DFT results

* wurtzite SiGe [P63mc], +3.6% biaxial strain in the (0001) plane, other dimensions held: DFT-r2SCAN lowest Γ-point phonon frequency excluding acoustic modes (imaginary reported as negative) 74.48 cm^-1
* In2GaAl3N6 [P3m1], at 5 GPa: DFT-PBE (remark: doubtful) mean high-frequency relative permittivity 5.903, static refractive index n(0) averaged over directions 2.430
* Co [Fm-3m, no. 225]: RPBE volume 11 Å³/atom; vs expt.: volume = 11.17 Å³/atom (diffraction)
* CoNi2O3 [P-3m1]: DFT-PBE crystal density 6.561 g/cm^3, mean nearest-neighbour distance 2.112 Å, unit-cell edge length a 2.974 Å, cell parameter along the c axis 7.413 Å, average Co-site bond length (6 nearest neighbors) 2.130 Å
* MoVSSe3 [P3m1, no. 156], +1% biaxial strain in the (0001) plane: PBE+D3(BJ) theoretical band gap E_g 0.0 eV
* YHfN2 [P4/mmm, no. 123]: PET-OMat-S (machine-learned potential) volume 13 Å³/atom
* Pb2HfTiO6 [Pmm2, no. 25]: MACE-MPA-0 (machine-learned potential) lowest Γ-point phonon frequency excluding acoustic modes (imaginary reported as negative) -48.27 cm^-1
* CsLiH4SO5 [Cm], +3% biaxial strain in the (001) plane, other dimensions held: DFT-PBE total energy per atom referenced to zero strain 3.081 meV/atom, mean in-plane normal stress in the tension-positive convention 1.581 GPa
* MgAl2O4 [Imma, no. 74], +1.2% biaxial strain in the (010) plane: PET-OMat-S (machine-learned potential) lowest Γ-point phonon frequency excluding acoustic modes (imaginary reported as negative) 218.3 cm^-1
* LiScS2 [R3m, no. 160]: PET-OMat-S (machine-learned potential) ΔE_f -1.5 eV atom⁻¹
* antifluorite Mg2Sn [Fm-3m, no. 225]: r2SCAN+SOC ΔE_f -0.2 eV atom⁻¹; vs expt.: formation enthalpy = -18.3 kcal/mol, or -0.265 eV/atom (298 K)
* Ta2O5 [Cmmm, no. 65], -2% uniaxial strain along [010]: DFT-PBE lowest Γ-point phonon frequency excluding acoustic modes (imaginary reported as negative) -43.30 cm^-1, mean high-frequency relative permittivity 5.475, static refractive index n(0) averaged over directions 2.340; vs expt.: unstrained Ta2O5 (phase not stated): electronic permittivity = 4.84 (from refractive index squared), refractive index = 2.28 (at 400 nm)
* CuCl2, sheet, +3% uniaxial strain in its plane, at right angles to a shortest lattice vector: DFT-PBE (remark: doubtful) unit-cell edge length a 3.281 Å
* WMoSe4 [Pmma, no. 51], +1% biaxial strain in the (001) plane, other dimensions held: r2SCAN+D3(BJ) total energy per atom referenced to zero strain 1.658 meV/atom, mean in-plane normal stress in the tension-positive convention 1.245 GPa
* La2FeAlO6 [R-3, no. 148], -1.5% biaxial strain in the (0001) plane: DFT-PBE (remark: not the ground state) out-of-plane strain normal to (0001) 0.991 %
* TiNbAlC [P-3m1, no. 164]: DFT-PBE electronic density of states near the Fermi level (within about 0.2 eV) 0.314 states/eV per atom